Simulation summary

According to DD-r²SCANH+SOC, ordered AuBr₀.₅I₀.₅ [P4̄2₁m] (under uniaxial strain of +0.5% in the [110] direction) has a computed direct gap Eg,dir of 2.785 eV.
According to HSE12s+SOC, MgNb₂O₆ [C2/m] (remark: doubtful: the cells may differ in a second way, such as a distortion that only some of them made, so their differences needn't come from the stated change) has a computed direct gap Eg,dir of 5.960 eV. Measurements on MgNb2O6 (Pbcn) find an optical gap of 4.2 eV (single crystal, 15 K, optical absorption edge).
According to PBE0, ordered Mg₀.₇₅Zn₀.₂₅Se [P4̄3m] has a computed band gap of 3.85 eV.
According to GFN1-xTB (tight binding), wurtzite GaAs [P6₃mc] (biaxially strained by -1.5% in the (112̄0) plane) has a V/N of 23.6 A^3/atom. In the lab, unstrained GaAs (F-43m) shows a volume of 22.59 Å³/atom (diffraction).
According to HSE06, YAg₂Zn₂ [I4/mmm] has a V/N of 19.8 A^3/atom.
At the PBEsol level, ordered PbS₀.₅Se₀.₅ [C2/m] (biaxially strained by -1% in the (001) plane) (remark: without LO-TO splitting) shows an ω_max(Γ) of 208 cm^-1.
According to r2SCAN, BaZnAlSi₂ [I4̄m2] has an ab-plane electron-phonon resistivity at 300 K of 35.58 uOhm cm, a phonon-induced electrical resistivity in the c direction at 300 K of 70.91 uOhm cm, an electron-phonon coupling constant λ of 0.917 and an electron mean free path at 300 K of 5.914 nm.
According to vdW-DF2, Ag2TaNb5O16 [P1] has a V/N of 13.5 A^3/atom.